Calculated properties

According to r2SCAN+rVV10 shifted to the HSE06 gap, Rb2HgCdBr6 (C2/m) has a theoretical offset of the absorption onset above the band gap of 0.65 eV, a photon energy at which the direct absorption coefficient reaches 10 μm⁻¹ of 3.02 eV, an α at 589 nm (direct transitions only) of 0.27 per μm and a theoretical maximum power conversion efficiency of a 0.5 μm thick solar cell from direct absorption of 12.5 %. At the r2SCAN+rVV10 level, K4Na2BiP (P-6m2) shows an in-plane electron effective mass m*ab of 0.13 m0 and an effective mass of electrons along the crystallographic c axis of 0.17 m0. At the r2SCAN+U level, B₄DyFe₃O₁₂ (P3₁21, #152) (remark: 4f levels left out) shows a theoretical band gap Eg of 2.69 eV. At the r2SCAN+rVV10 shifted to the HSE06 gap level, ZnC₄N₂S₄O₈F₁₂ (Zn(TFSI)2) (P2₁/c, #14) shows a n(0) of 1.57, a clamped-ion dielectric permittivity ε(∞) of 2.47, a real part of the complex refractive index at 589 nm of 1.58, a zero-frequency electronic birefringence Δn(0) of 0.049, a Δn(589 nm) of 0.050 and an Abbe number Vd of 69. According to r²SCAN, AgAuGa₄ (P4/mmm, #123) has a spectral extent of optical hyperbolicity of 0.00 eV and an average interband ε₂ between 800 and 2500 nm of 27. At the r2SCAN+rVV10 level, MnSe₄U (P2/m, #10) shows a formation energy per atom of -1.02 eV/atom. According to r²SCAN, Ge₂Mn₃Sr (P6₃/mmc, #194) has a reflectance at a wavelength of 450 nm of 36 %, a reflectance at a wavelength of 550 nm of 41 %, a reflectance at a wavelength of 633 nm of 38 % and a reflectance at a wavelength of 650 nm of 38 %. According to r²SCAN, Au₂PrSi₂ (I4/mmm, #139) has an average volume per atom of 19.2 Å3/atom. Measurements on it find a volume of 18.87 Å³/atom (diffraction).